According to PBEsol, the (100) surface of C49 TiSi2 (Cmcm) (7.0 Å film) has a mean nearest-neighbour distance of 2.466 angstrom, a slab thickness between the outermost nuclei of 5.382 angstrom and a shortest interatomic distance of 2.417 angstrom.

At the PBEsol+D3 level, Mg2GeSiN4 (Pc) shows a CBM effective mass of 0.29 mₑ.

According to LDA, SnPb4Se5 (R-3m) has a heat of formation of -0.49 eV/atom.

At the LDA level, a nitrogen substitutional on oxygen (NO) in AlInO3 (R-3) (1/24 substitution) shows a cell spin magnetic moment of 1 μ_B and a largest atomic spin magnetic moment of 0.803 μ_B.

According to AM05, the (1 1 0) facet of SiSe2 (I-42d) (d_slab = 6.0 Å) (remark: doubtful: it includes the strain energy of another functional's geometry) has a surface formation energy of 0.46 J m-2.

According to rVV10, the (10-10) facet of MoTiN2 (P-3m1) (d_slab = 7.3 Å) has a density of states N(E) averaged over approximately EF ± 0.2 eV of 0.580 states/eV per atom.

According to PBEsol, LiGaC (F-43m) (remark: doubtful) has a static dielectric constant κ of 14.8.

According to PBE, a (0001)-oriented film of Ag (approximately 7 Å thick) has a lattice parameter a of 2.917 angstrom, a mean nearest-neighbour distance of 2.917 angstrom and a vertical height h between the lowest and highest atoms of 4.787 angstrom.

At the SevenNet-l3i5 (machine-learned potential) level, a neutral missing zinc atom (VZn) (site 1 of 3) in Zn3SeTe2 (Cmc2_1) (supercell size: 24 atoms, reference: pure elements) shows a formation energy E_f of 1.73 eV.

At the PBE level, a copper substitutional on cadmium (CuCd) in ZnCdMg2O4 (R3m) (1/4 substitution) shows a cell spin magnetic moment of 0.997 μ_B and a largest atomic spin magnetic moment of 0.542 μ_B.

According to PBE, a barium substitutional on rubidium (BaRb) in MnRb2S2 (Ibam) (12.5% Ba doping) has a cell spin magnetic moment of 19 μ_B and a largest atomic spin magnetic moment of 4.003 μ_B.

According to PBEsol, Ga4SbAs3 (P-43m) has a transverse acoustic velocity vT in polycrystalline form of 2.670 km s⁻¹ and an elastic-constant Debye temperature TD of 305.5 K.

According to HSEsol, the (010) surface of SnSi2Ge3 (Imm2) (18.2 Å film, hydrogen-capped) has an electron affinity (EA) of 3.54 eV.

At the PBEsol level, zinc-blende CuCl (F-43m) shows a compression modulus of 62 GPa. Experimentally, CuCl (F-43m) has a bulk modulus of 39.3 GPa (sphalerite).

According to RPBE, a 2D sheet of H2MnO2 has an electron affinity (EA) of 1.13 eV.

At the PBE level, the (11-20) facet of WHfN2 (P-6m2) (d_slab = 8.8 Å) shows a surface formation energy of 2.30 J m-2.

At the PBE level, a neutral missing magnesium atom (VMg) in normal spinel TiMg2O4 (supercell size: 28 atoms) shows a cell spin magnetic moment of 2 μ_B and a largest atomic spin magnetic moment of 0.280 μ_B.

At the MACE-MPA-0+D3(BJ) (machine-learned potential) level, the (1 0 0) facet of Al2Ru (I4/mmm) (d_slab = 7.9 Å) shows a surface formation energy of 2.78 J m-2.

According to HSE06@PBE, In4TeSeS2 (Pm) has a calculated Eg (direct) of 1.225 eV.

At the HSE06 level, the (1 1 0) facet of SnGe (F-43m) (slab thickness 10.8 Å, H-passivated) shows a calculated Eg (direct) of 1.294 eV.

At the LDA level, the (0 1 0) facet of AlInCu2O4 (C2/m) (d_slab = 7.5 Å) shows an ionization energy of 4.84 eV.

At the HSE06@PBE level, the (0 1 0) facet of LuLaO3 (P2_1/m) (d_slab = 7.5 Å) (remark: doubtful: the cells may differ in a second way, such as a distortion that only some of them made, so their differences needn't come from the stated change) shows an electron affinity (EA) of 1.19 eV.

According to PBEsol, the (0 0 1) facet of TiZrO4 (P2/c) (d_slab = 7.6 Å) has a calculated Eg (direct) of 2.469 eV. Experimentally, bulk TiZrO4 (alloy, Pbcn) has a band gap of 3.65 eV (diffuse reflectance at room temperature).

According to LDA, the (10-10) facet of anti-NiAs-type NbN (d_slab = 7.6 Å) has a mean nearest-neighbour distance of 2.125 angstrom, a slab thickness between the outermost nuclei of 6.374 angstrom and a shortest interatomic distance of 2.099 angstrom.

According to SevenNet-l3i5+D3(BJ) (machine-learned potential), Al2In3P2As3 (R3m) (remark: without LO-TO splitting) has a highest-frequency Γ mode without LO–TO splitting of 433 cm-1.

According to rev-vdW-DF2, a 2D sheet of 1T-TiSe2 (P-3m1) (2-layer slab) has a density of states N(E) averaged over approximately EF ± 0.2 eV of 0.264 states/eV per atom.

At the MACE-MPA-0+D3(BJ) (machine-learned potential) level, a tellurium substitutional on selenium (TeSe) (5-fold site) in Sb4S3Se3 (Pmc2_1) (1/12 substitution) shows a substitution energy E_sub of 0.46 eV.

According to LDA (VWN), VNbTaN3 (Amm2) has a density of states N(E) averaged over approximately EF ± 0.4 eV of 0.168 states/eV per atom.

At the PET-OMat-S (machine-learned potential) level, HfZrAl6 (I4mm) shows a heat of formation of -0.43 eV/atom.

At the PET-MAD-S 1.6+D3(BJ) (machine-learned potential) level, BiSbSeSTe (Cm) shows an atomic volume of 28.7 Å^3/atom.

According to PBEsol, a neutral tellurium-on-sulfur antisite defect (TeS) (site 1 of 2) in Cd2STe (R3m) (supercell size: 32 atoms) has an average outward breathing displacement of the defect's nearest neighbours of 0.196 angstrom and a displacement d_max of the most displaced host atom of 0.327 angstrom.

At the HSE06@PBE level, the (1 1 0) facet of Ge2N2O (Imm2) (d_slab = 11.8 Å) shows a calculated Eg (direct) of 3.095 eV.